Simulation summary

Formula	Symmetry	Case	Method	Remark	Volume [Å³/atom]	measured
InAl5PAs5	P3m1	-	r²SCAN	-	23.3	-
Co-Ag compound CoAg	No. 166	+0.8% biaxial strain in the (0001) plane	SevenNet-0 (machine-learned potential)	-	14.7	-
V-Mn-Fe-Mg compound VMnFeMg	No. 215	-	r²SCAN	doubtful	15.0	-
ZnHg₅S₄TeSe	No. 6	at 2 GPa	r²SCAN	-	26.1	-
NaBCl4	Cmcm	-	PBEsol	-	24.0	-
chromium nitride (Cr₄N)	No. 221	-	MS-PBEl	-	10.6	-
arsenous chloride (AsCl₃)	No. 148	-	rev-vdW-DF2	-	28.6	-
Mo5Ag3	C2/m	-	r²SCAN	-	16.2	-
Ta-Zr-W compound TaZr₄W₅	No. 123	-	PBEsol	-	17.9	-
Ta-Pd-Cu compound Ta₄PdCu	No. 123	-	BLYP	-	17.4	-
CsO₃I	No. 160	-	r²SCAN	-	20.5	volume = 20.37 Å³/atom (296 K, diffraction)
Zr-Ir-Ni-Sn compound ZrIrNiSn	No. 160	-	PBEsol	-	16.3	-
hafnium zirconium tin sulfide (Hf₂ZrSnS₈)	No. 3	-	r²SCAN+D3(BJ)	-	22.7	-
Ta₅HfC₃Ge₃	No. 156	-	r²SCAN	-	17.2	-
rubidium cobalt selenide (RbCoSe₂)	No. 15	-	SevenNet-0 (machine-learned potential)	-	30.4	-
CuSrSF	No. 129	-3.6% uniaxial strain along [001]	r²SCAN	-	16.6	unstrained CuSrSF (P4/nmm): volume = 16.94 Å³/atom (diffraction)
Ta-Cr-Fe compound Ta₂Cr₃Fe	No. 166	-	r²SCAN	doubtful	13.6	-
Hf₂Zr₂S₇Se	No. 8	at 4 GPa	r²SCAN	-	22.0	-
θ-tantalum(III) nitride	-	-	TPSS	-	10.9	volume = 10.78 Å³/atom (diffraction)
AlGa₂NiIr₂Ti₃	No. 38	-	r²SCAN	-	14.6	-
Co-Pd-Fe compound Co₄Pd₃Fe₂	No. 12	-	r²SCAN	-	12.7	-
Sc-Pd-Ga compound Sc₅PdGa₄	No. 123	-	HSE12+SOC	-	18.6	-
barium gallium aluminum germanide (Ba₂Ga₃Al₄Ge)	No. 115	-	r²SCAN	-	22.8	-
MgCd₅Te₅S	No. 8	-	r²SCAN	-	27.4	-
Ti-W-Al compound TiW₂Al₆	No. 21	at 9 GPa	PET-OMAD-S (machine-learned potential)	-	14.6	-
Bi₃ScSe₂Te₄	No. 44	-	r²SCAN	-	31.0	-
Ba-Au-Ni compound BaAu₃Ni₂	No. 191	-	r²SCAN+rVV10	-	18.7	-
CdBe7S5Se3	P3m1	-	WC	-	16.4	-
Zn₂AgCu₃Si₂Te₈	No. 5	-	PET-OMAD-S (machine-learned potential)	-	26.9	-
rubidium yttrium indium bromide (RbYIn₂Br₆)	No. 146	+1.6% biaxial strain in the (10-10) plane	SevenNet-l3i5 (machine-learned potential)	-	43.1	-
Mg-Pd-Cd compound MgPd₅Cd₂	No. 139	-	PET-MAD-S 1.6 (machine-learned potential)	-	16.1	-
yttrium rhodium hydride (YRhH₆)	No. 166	-	BLYP	-	8.7	-